Simulation summary

Within PBEsol, HfHgF₆ (space group #148) is found to have a K_0 of 5 GPa. BeSr₂As₂ (space group #36) (keeping the Sr₂BeP₂ lattice) was studied in HSE06, where its calculated band gap equals 0.0 eV. NiPtTi₂Ge₂ (space group #115) was studied in PET-OMat-S (machine-learned potential), where its lowest Γ-point phonon frequency excluding acoustic modes (imaginary reported as negative) equals 125.3 cm-1, its average lattice thermal conductivity at 300 K equals 13.03 W m⁻¹ K⁻¹, its κ_lat ⊥ c at 300 K equals 14.00 W m⁻¹ K⁻¹, its lattice thermal conductivity κ_L along c at 300 K equals 11.07 W m⁻¹ K⁻¹ and its average κ_L at 300 K (isotopically pure) equals 13.64 W m⁻¹ K⁻¹. BaB₂GeO₆ (space group #148) (uniaxial strain ∥ [0001]: +0.75%) was studied in HSE06+BSE, where its binding energy E_bind of the lowest momentum-direct exciton equals 1.065 eV, its optical gap (lowest bright exciton) equals 5.724 eV and its real part of the complex refractive index at 589 nm with excitonic effects equals 1.855. Within SevenNet-0 (machine-learned potential), Mo₅V₃ (space group #123) ((001) in-plane biaxial strain of -1.5%) is found to have a lowest Γ-point phonon frequency excluding acoustic modes (imaginary reported as negative) of 47.21 cm-1. Within PBEsol, ZnMg₃STe₃ (space group #160) is found to have a volume of 29 Å³ per atom. Within HSE06, IrLiRb₂Cl₆ (space group #87) (remark: doubtful) is found to have an effective mass of electrons of 0.76 m₀. Y₃MgO (space group #221) was studied in PBEsol, where its formation enthalpy equals -1.3 eV atom⁻¹. Within r²SCAN+SOC, Ca4N2BrI (space group R-3m) is found to have a hole effective mass (harmonic mean over directions) of 0.579 m₀. Cd₅S₂SeTe₂ (space group #160) was studied in r2SCAN, where its volume equals 30 Å³ per atom. Within evGW@r²SCAN, BiSBr (space group #11) ((100) in-plane biaxial strain of -1.6%) is found to have a calculated smallest valence-to-conduction band gap at the same k-point of 3.162 eV. In experiments on BiSBr (Pnma), the smallest direct gap is 2.03 eV (film, photothermal deflection spectroscopy). zinc-blende BeSe (space group F-43m) (-2.4% biaxial strain in the (111) plane) was studied in CAM-B3LYP, where its volume equals 16 Å³ per atom. Within optPBE-vdW, HgIn2SeTe3 (space group P1) is found to have a volume of 36 Å³ per atom. Within HSE06, CsRbI₂Se₆ (space group #6) is found to have a calculated band gap of 0.8 eV. Fe₂YGeSi (space group #107) was studied in PBEsol, where its aggregate shear-wave velocity V_S equals 3.285 km/s and its Debye temperature Θ_D from the average sound velocity equals 442.8 K. CdZn₃Se₄ (space group #38) was studied in Stillinger-Weber (force field), where its max. Γ phonon freq. (computed cell) equals 372.9 cm-1 and its ΔH_mix relative to CdSe (P42/mnm) and ZnSe (P42/mnm) equals 12.38 meV atom⁻¹.